Simulation summary

In4Ga3Sb7 in Imm2, neutral antimony vacancy (site 7 of 7), relative to the pure elements, supercell of 28 atoms by LDA (remark: doubtful: it includes the strain energy of another functional's geometry) -> E_form 2.55 eV
GaAl4BN6 in P3, carbon substituting for nitrogen (site 1 of 4), 1 in every 18 substituted by DD-r2SCANH -> theoretical largest eigenvalue gap in the neighborhood of the Fermi level 4.032 eV, theoretical gap between the highest occupied and lowest unoccupied levels 0.000 eV, total spin moment per cell 1 μB, highest spin moment of any atom 0.366 μB
Ti2Mo2CN (0 1 0) in Imm2, film thickness 8.4 Å by r2SCAN -> workfunction 3.80 eV
Cs2PtHgBr6 in I4/mmm by PET-OMat-S (machine-learned potential) -> formation energy per atom -1.10 eV per atom
Mg2YCu2Ge2 in R-3m by PBEsol -> lowest zone-center optical phonon frequency (negative if imaginary) 71.96 cm^-1
Rb2MgFeH6 (11-20) in P-3m1, film thickness 9.0 Å by HSE12s -> theoretical E_g (direct) 2.694 eV
La2Pd3AgP4 in P-4m2 by PET-MAD-S 1.6 (machine-learned potential) -> bulk modulus B 107 GPa
Tl5BiTe4 in C2/m by PBEsol -> mean atomic volume 34.5 Å³/atom
Cs2LaBiSe4 in P2/m, germanium substituting for bismuth, 1 in every 4 substituted by r2SCAN -> total spin moment per cell 1 μB, highest spin moment of any atom 0.159 μB
Nb5W3 (1 1 0) in P4/mmm, film thickness 9.1 Å by r2SCAN -> γ_surf 2.66 J/m2
InGaO3 in Cmc2_1 by r2SCAN+D3(BJ) -> mean atomic volume 12.3 Å³/atom; vs observed: InGaO3 (P63/mmc): volume = 11.42 Å³/atom (diffraction)
Ti2NbSi6 in C222, neutral interstitial hydrogen atom, relative to the pure elements, supercell of 36 atoms by HSE06 (remark: doubtful: it includes the strain energy of another functional's geometry) -> E_form 0.19 eV
Fr4HgAs2 in C2/m by PBEsol (remark: doubtful: it relaxed to a cell whose proportions differ from the given one's by over 8%) -> mean atomic volume 47.5 Å³/atom
Hf2Ni3CuAl2 in P3m1, iron substituting for nickel (next to 3 Al, 1 Cu, 4 Hf and 3 Ni), 8.33% Fe-doped by r2SCAN -> density of states N(E) averaged over approximately E_F ± 0.4 eV 0.513 states/eV per atom
MnSnSb2O8 in Cmmm by r2SCAN (remark: not the ground state) -> magnetic moment 0.41 μB per atom
In3Al2P4As in C2 by PBEsol -> mean atomic volume 23.7 Å³/atom